Calculated properties

Within PBE, PrNiB<sub>4</sub> (space group I4/mmm, tetragonal) is found to have a cell volume per atom of 10.7 Å3/atom. Within PBE, MnFe<sub>2</sub>Ni<sub>2</sub> (space group I4mm, tetragonal) (uniaxial strain ∥ [001]: +1%) is found to have a near-Fermi-level density of states (DOS, window half-width ≈ 0.2 eV) of 1.291 states/eV per atom, a DOS spin polarization near E<sub>F</sub> of 4.50 %, a maximum atom-resolved spin moment of 2.322 Bohr magnetons, an elastic strain energy of 0.588 meV atom⁻¹ and a uniaxial stress (tension positive) of 1.978 GPa. Li<sub>4</sub>MoO<sub>4</sub> (space group I4/m, tetragonal) was studied in PET-OMat-S (machine-learned potential), where its lowest zone-center optical phonon frequency (negative if imaginary) equals 181.4 cm⁻¹. Within r2SCAN, CoNi2Ge6 (space group I4/mmm) (+1% biaxial strain in the (001) plane) is found to have a near-Fermi-level density of states (DOS, window half-width ≈ 0.2 eV) of 0.361 states/eV per atom. A two-dimensional structure of MnBiSbTe<sub>4</sub> (under an in-plane biaxial strain of +3.6%) was studied in HSE06, where its electron affinity equals 4.44 eV. Within PBE, GeSiO<sub>4</sub> (space group P2<sub>1</sub>, monoclinic) is found to have a formation energy of -2.08 eV/atom. Ti<sub>3</sub>GeO<sub>8</sub> (space group P2, monoclinic) was studied in LAK, where its formation energy equals -3.00 eV/atom. SnGe<sub>3</sub>Se<sub>4</sub> (space group Cmmm, orthorhombic) was studied in SevenNet-0 (machine-learned potential), where its lowest zone-center optical phonon frequency (negative if imaginary) equals -117.3 cm⁻¹. Within MACE-MPA-0 (machine-learned potential), a two-dimensional structure of MoSSe (under an in-plane biaxial strain of -1%) is found to have an elastic strain energy of 3.183 meV atom⁻¹ and an average in-plane stress σ<sub>2D</sub> (+ tensile, − compressive) of -1.707 N/m. InScN<sub>2</sub> (space group P-4m2, tetragonal) (-0.5% (001) biaxial strain) was studied in PBE, where its calculated lowest direct bandgap equals 2.042 eV. Ca2TiNbO6 (space group P4/mmm) (on the lattice of Sr2TiNbO6) was studied in PBE, where its near-Fermi-level density of states (DOS, window half-width ≈ 0.2 eV) equals 0.206 states/eV per atom. Within PBE, a two-dimensional structure of Sb<sub>4</sub>Se<sub>3</sub>Te<sub>3</sub> (under an in-plane biaxial strain of +1.5%) is found to have an elastic strain energy of 3.163 meV atom⁻¹ and an average in-plane stress σ<sub>2D</sub> (+ tensile, − compressive) of 1.124 N/m. Within PBEsol, 4H-Ag (space group P6<sub>3</sub>/mmc, hexagonal) is found to have a cell volume per atom of 16.7 Å3/atom. When it is measured, the volume is 18.04 Å³/atom (diffraction). NiAl<sub>7</sub> (space group C2/m, monoclinic) (-2.25% (001) biaxial strain, out-of-plane dimension fixed) was studied in r2SCAN, where its elastic strain energy equals 12.56 meV atom⁻¹ and its mean in-plane stress σ<sub>∥</sub> (positive = tensile) equals -6.502 GPa. Within MACE-MPA-0+D3(BJ) (machine-learned potential), Ga<sub>3</sub>As<sub>2</sub>Sb (space group Pm, monoclinic) is found to have a G<sub>H</sub> of 29.44 GPa, an isotropic Young's modulus in the Voigt–Reuss–Hill (VRH) scheme of 76.20 GPa, a Poisson's ratio (Voigt–Reuss–Hill average) of 0.294, a Vickers hardness H<sub>V</sub> from an empirical formula of 4.445 GPa, a polycrystalline longitudinal elastic wave velocity v<sub>l</sub> of 4.326 km/s and a shear sound speed (polycrystalline) of 2.336 km/s. cubic K2SnCl6 (space group Fm-3m) was studied in PBE, where its formation energy equals -1.48 eV/atom. Experiment gives K2SnCl6 (Fm-3m) a formation enthalpy of -1482 kJ/mol (cubic). Within PBEsol+SOC, rock salt SnSb (space group Fm-3m, cubic) is found to have a calculated bandgap energy of 0.00 eV. When SnSb (alloy, R-3m) is measured, the band gap is 0 eV (metallic, no gap). Within MACE-MPA-0 (machine-learned potential), BaMgSe<sub>2</sub> (space group R-3m, rhombohedral) (remark: without LO-TO splitting) is found to have a top zone-centre optical mode of 231 cm⁻¹. InCuBr3 (space group P21/c) (on the lattice of InCrBr3) was studied in PBEsol, where its ⟨d<sub>NN</sub>⟩ equals 2.586 angstrom and its average Cu-site bond length (6 nearest neighbors) equals 2.675 angstrom. Pt (space group Fm-3m, cubic) was studied in PBE, where its N(E<sub>F</sub>) equals 2.139 states/eV per atom and its mean carrier speed at the Fermi energy equals 3.835 10⁵ m/s. Within HSE06@PBE, GaAl<sub>3</sub>N<sub>4</sub> (space group Pm, monoclinic) (+3.6% [100] uniaxial strain, lateral dimensions fixed) is found to have a calculated bandgap energy of 4.46 eV. Experiment gives Al0.75Ga0.25N (alloy, wurtzite, P63mc) a band gap of 5.25 eV (film, 300 K, deep-UV photoluminescence). Zr2NCl (space group P-6m2) (+2.4% biaxial strain in the (0001) plane) was studied in PET-OMat-S (machine-learned potential), where its elastic strain energy equals 15.02 meV atom⁻¹ and its mean in-plane stress σ<sub>∥</sub> (positive = tensile) equals 6.447 GPa. Sc<sub>4</sub>InAlN<sub>6</sub> (space group Cm, monoclinic) was studied in vdW-DF2 (remark: doubtful: it includes the strain energy of another functional's geometry), where its formation energy equals -1.56 eV/atom. Within r2SCAN, VO2(B) (space group C2/m) (+2% biaxial strain in the (100) plane) is found to have a calculated bandgap energy of 0.00 eV. Experimentally, VO2 (C2/m) has a band gap of 0.6 eV (give or take 0.1, in a phase that strain holds, at an unstated temperature, by infrared spectroscopy and ellipsometry, on a twinned crystal).